{"formula": "Ba2Sr4N3H3", "sg": "C2/m", "case": "+0.5% biaxial strain in the (010) plane", "xc": "HSE03", "volume per atom [Å³ per atom]": 20.9}
{"formula": "Sn2S3Se", "sg": "P-1", "case": "(001) biaxial strain, ε = -2.4%", "xc": "rev-vdW-DF2", "volume per atom [Å³ per atom]": 23.5}
{"formula": "AgPtF6", "sg": "R-3", "case": "under an applied pressure of 4 GPa", "xc": "DFT (r2SCAN)", "volume per atom [Å³ per atom]": 12.6}
{"formula": "SiSe2", "sg": "P-3m1", "observed": "SiSe2 (Ibam): volume 28.25 Å³/atom (diffraction)", "xc": "DFT (LDA)", "volume per atom [Å³ per atom]": 20.8}